Calculated properties

* Ag2CuF4 [Cmce, No. 64]: PBEsol+DMFT maximum PM-phase persistent d-shell moment 0.938 μB, maximum short-time (τ = 0) d-shell moment 0.981 μB
* SrNiCuSi [P63mc, No. 186], -0.8% axial strain in the [11-20] direction: DFT (r2SCAN) cell volume per atom 19 A^3/atom
* PbMn2Cl6 [P-31m, No. 162], +1% axial strain in the [0001] direction: DFT (PBEsol) magnetic moment per atom 1.1 μB/atom
* HgMg4Se2Te3 [R3m, No. 160], +1.6% uniaxial deformation along [11-20], cell otherwise fixed: AM05 computed band gap 0.9 eV
* In2PbFeCl6 [R-3, No. 148]: MACE-MPA-0 (machine-learned potential) formation energy per atom -1.0 eV atom⁻¹
* ScO2 [C2/m, No. 12], (001) in-plane biaxial strain of +1.2%: hybrid DFT (HSE06) (remark: doubtful: the k-points may have missed a band edge, or a crossing of bands) effective mass of electrons 1.40 m_0
* N [Immm, No. 71], under 1.5 GPa pressure: rev-vdW-DF2 computed band gap 6.5 eV; vs experiment: N2 (Pa-3): optical gap = 8.5 eV (film, 6 K, VUV absorption)
* TiSi4C5 [R3m, No. 160], +2% axial strain in the [1-100] direction: PET-OMat-S (machine-learned potential) strain energy 4.942 meV/atom, uniaxial stress (tension positive) 7.186 GPa
* Cu2MnO2F [P-1]: PBE+U lattice constant a 3.009 angstrom, lattice parameter b 3.247 angstrom, c 16.78 angstrom
* In3PAs2 [I-4m2]: DFT (LDA) cell volume per atom 27 A^3/atom
* alpha-Si3N4 [P31c, No. 159]: GFN1-xTB (tight binding) cell volume per atom 11 A^3/atom; vs experiment: volume = 10.49 Å³/atom (diffraction)
* SrTa2O6 [P4/mmm, No. 123], (001) in-plane biaxial strain of +1%: DFT (PBEsol) cell volume per atom 14 A^3/atom; vs experiment: unstrained SrTa2O6 (Pnma): volume = 13.12 Å³/atom (diffraction)
* Ba2MnNiAs2N [P1, No. 1], FM configuration: optB86b-vdW magnetic moment per atom 0.2 μB/atom
* CH3SiNO [Pnma, No. 62], under 2 GPa pressure: r2SCAN+D4 cell volume per atom 11 A^3/atom
* Sn2TiS6 [P-31m, No. 162]: DFT (LDA) lowest zone-center optical phonon frequency (negative if imaginary) -61.80 1/cm
* CrCo2 [Cmcm], -2% biaxial strain in the (001) plane: DFT (r2SCAN) DOS within ~0.2 eV of EF 1.046 states/eV per atom, strain energy 16.65 meV/atom, mean biaxial stress (tension positive) -13.63 GPa
* Mn2FeGa3 [P4/mmm, No. 123]: DFT (PBEsol) cell volume per atom 13 A^3/atom
* KLiMnCl6 [P312]: r2SCAN+rVV10 cell volume per atom 25 A^3/atom
* ordered ZrS1.5Se0.5 [C2/m, No. 12]: rev-vdW-DF2 reciprocal of the direction-averaged inverse hole effective mass 0.318 m_0
* MgLa2TiO6 [R-3, No. 148], cell parameters taken from MgLa2SnO6: hybrid DFT (HSE06) computed band gap 4.8 eV
* LaMnNP [P4/nmm, No. 129], antiferromagnetic order between adjacent (110) planes: DFT (LDA) magnetic moment per atom 0.0 μB/atom
* Ru2Co2Al7 [C2/m]: DFT (r2SCAN) cell volume per atom 14 A^3/atom
* Pb4SSeTe2 [Imm2, No. 44]: PET-OMAD-S (machine-learned potential) frequency of the highest optical mode at Γ in the computed cell 195.8 1/cm, ΔE vs. P4/mmm order -15.88 meV/atom
* ZrTiGeSi3 [C2], +3.6% uniaxial strain along [001]: DFT (r2SCAN) cell volume per atom 16 A^3/atom